First-principles data

Compound	Space group	System	Method	Remark	Result	experiment
CuWMoAl	No. 216	-	SevenNet-l3i5 (machine-learned potential)	-	enthalpy of formation 0.1 eV/atom	-
copper(II) selenide	No. 225	-	r2SCAN	-	density of states N(E) averaged over approximately EF ± 0.2 eV 0.511 states/eV per atom; average electron speed at the Fermi level 8.328 10⁵ m/s; energy relative to the P63/mmc phase 69.63 meV/atom	-
GaAlO₃	No. 155	+0.5% (0001) biaxial strain	PBEsol	-	volume 9 Å³ per atom	-
AuCuO	Cmme	at 3 GPa	HSE06	-	calculated bandgap energy 1.3 eV	-
ordered Sn₀.₅Si₀.₅O₂	No. 69	-	HSE06@PBE	-	calculated bandgap energy 4.3 eV	-
ordered Sn₀.₅Ge₀.₅Se	-	2D sheet, biaxially strained in plane by +2.4%	HSE06	-	calculated direct band gap 1.794 eV	-
AlB₅N₆	No. 187	-	HSE06@PBE	-	calculated bandgap energy 5.1 eV	-
RuCuAl	I4mm	-	LDA	-	density of states N(E) averaged over approximately EF ± 0.2 eV 0.996 states/eV per atom; average electron speed at the Fermi level 2.882 10⁵ m/s	-
LiCrRu2	Fm-3m	+0.5% biaxial strain in the (001) plane	PBE	-	lowest zone-center optical phonon frequency (negative if imaginary) 96.55 1/cm	-
α-cristobalite SiO2	P41212	+1.12% shear strain between [110] and [001]	BKS (force field)	-	elastic strain energy 0.368 meV/atom; stress in shear 0.802 GPa	-
ordered Mg₀.₅Zn₀.₅O	No. 26	uniaxially strained by -1% along [100]	PET-OMat-S+D3(BJ) (machine-learned potential)	-	volume 12 Å³ per atom	-
NbRu2Al	P4/mmm	+2.25% shear strain between [110] and [001]	PBE	-	density of states N(E) averaged over approximately EF ± 0.2 eV 0.306 states/eV per atom; average electron speed at the Fermi level 4.501 10⁵ m/s	-
ordered CdS₀.₅Se₀.₅	No. 156	ordered, space group P3m1, 33% unlike pairs	PW91	doubtful: it includes the strain energy of another functional's geometry	enthalpy of formation -0.6 eV/atom	-
Sn3S5Se	P3m1	at 1.5 GPa	r2SCAN+rVV10	-	calculated bandgap energy 1.1 eV	-
Y₂Fe₂O₃S₃	No. 115	-	PBE	-	density of states N(E) averaged over approximately EF ± 0.2 eV 0.650 states/eV per atom; near-EF spin polarization -60.80 %; maximum spin magnetic moment on a single atom 1.722 Bohr magnetons	-
SrCd₂As₂	No. 164	(0001)-plane biaxial strain: +2.4%, cell clamped out of plane	HSE06@PBE	-	calculated bandgap energy 0.6 eV	-
Pb₂SnTiO₆	No. 25	+4.5% shear, axes [100] and [010]	r2SCAN	-	CBM effective mass 0.79 m₀	-
MnCo₃	No. 221	-	r2SCAN	doubtful	c11 136.6 GPa; c12 146.4 GPa; c44 85.82 GPa	-
6H-silicon carbide	No. 186	P63mc starting geometry (form 1)	PET-MAD-S 1.6+D3(BJ) (machine-learned potential)	-	volume 10 Å³ per atom	volume 10.36 Å³/atom (6-layer polytype, diffraction)
GeSi3C6	Cm	+2% biaxial strain in the (001) plane	GFN1-xTB (tight binding)	doubtful: it relaxed to a cell whose proportions differ from the given one's by over 8%	calculated bandgap energy 0.0 eV	-
ordered MoS₁.₅Se₀.₅	-	2D sheet, biaxially strained in plane by +1%	GFN1-xTB (tight binding)	-	CBM effective mass 0.54 m₀	-
In4PAsSb2	I-4	+1.5% biaxial strain in the (001) plane	LDA	-	a-axis length 6.297 Å; unit-cell edge length c 12.12 Å; calculated density 5.590 g cm⁻³; mean nearest-neighbor separation 2.627 Å; shortest As–X distance (X in the first shell) 2.631 Å; first-shell As bond distance (max.) 2.631 Å	-
ordered Ge₀.₇₅Si₀.₂₅O₂	No. 5	-0.8% (010) biaxial strain	r2SCAN	-	hole effective mass mh* harmonically averaged over directions 2.890 m₀	-
ordered Ta₀.₅Nb₀.₅N	No. 156	-	MACE-MPA-0 (machine-learned potential)	-	K0 227 GPa	-
KCa₄AsO₃	No. 187	-3% (101̄0) biaxial strain	PBE	-	CBM effective mass 0.40 m₀	-
CuAu-ordered GaAlN2	P-4m2	-1% biaxial strain in the (001) plane	SCAN	-	elastic strain energy 3.036 meV/atom; average in-plane stress (tensile positive) -2.798 GPa	-
ScInN2	Cmmm	-	PET-OMat-S (machine-learned potential)	-	volume 12 Å³ per atom	-
Hg₃SSe₂	No. 164	same cell size and shape as Cd₃SSe₂	r2SCAN+D4	doubtful	density of states N(E) averaged over approximately EF ± 0.2 eV 0.416 states/eV per atom	-
ordered ZrS₀.₅Se₁.₅	No. 5	-	HSE06@PBE	-	calculated bandgap energy 2.4 eV	-
TaIrCo2	P4/mmm	at 5 GPa	LDA (VWN)	-	density of states N(E) averaged over approximately EF ± 0.2 eV 0.795 states/eV per atom; average electron speed at the Fermi level 3.231 10⁵ m/s	-
Au₃Ge	No. 225	same cell size and shape as Au₃Cd	TPSS	-	density of states N(E) averaged over approximately EF ± 0.2 eV 0.207 states/eV per atom; average electron speed at the Fermi level 10.99 10⁵ m/s	-
cubic BaFeO₃	No. 221	-1% (001) biaxial strain	MACE-MPA-0 (machine-learned potential)	-	volume 13 Å³ per atom	unstrained BaFeO3 (R3m): volume 13.08 Å³/atom (293 K, diffraction)